Calculated properties

crystal & space group & system & functional & remark & result & measured \\
\hline
Sc3Hf2AlRh6 & Immm & - & DFT-LDA & doubtful: it includes the strain energy of another functional's geometry & mixing energy relative to ScHfRh$_2$ and ScAlRh$_2$ in the Fm$\bar{3}$m structure 17.63 meV/atom & - \\
Ga3BN2P2 & P-4m2 & - & r2SCAN meta-GGA & - & mass density 4.794 g/cm3; mean nearest-neighbour (NN) spacing 1.993 Å; lattice parameter a 3.357 Å; unit-cell parameter c 9.527 Å; avg. 1NN shell distance (Ga site) 1.987 Å & - \\
MgIn$_2$Te$_4$ & I4/m, No. 87 & - & PET-OMAD-S (machine-learned potential) & - & ΔH$_f$ -0.37 eV atom⁻¹ & - \\
YHfGe & P4/nmm & - & PET-OMat-S (machine-learned potential) & - & bulk elastic modulus 83 GPa & - \\
ordered Al$_{0.75}$Ga$_{0.25}$Te & Pm$\bar{3}$m, No. 221 & - & HISS & - & DOS within ~0.4 eV of E$_F$ 0.323 states/eV per atom & - \\
Al$_3$PAs$_2$ & I$\bar{4}$m2, No. 119 & (110) plane strained biaxially by +1.6%, remaining dimensions unchanged & DFT-LDA & - & E(ε) − E(0) 5.954 meV/atom; direction-averaged in-plane stress σ$_{ip}$ (positive for tension) 2.697 GPa & - \\
Ba$_2$ZnF$_6$ & P$\bar{3}$m1, No. 164 & - & DD-RSH-CAM & - & computed E$_{gap}$ 12.13 eV & - \\
orthorhombic-I HfO$_2$ & - & - & optB88-vdW & - & computed E$_g$ (direct) 4.473 eV & HfO2 (monoclinic, P21/c): smallest direct gap = 5.61 eV (powder, 300 K, diffuse reflectance) \\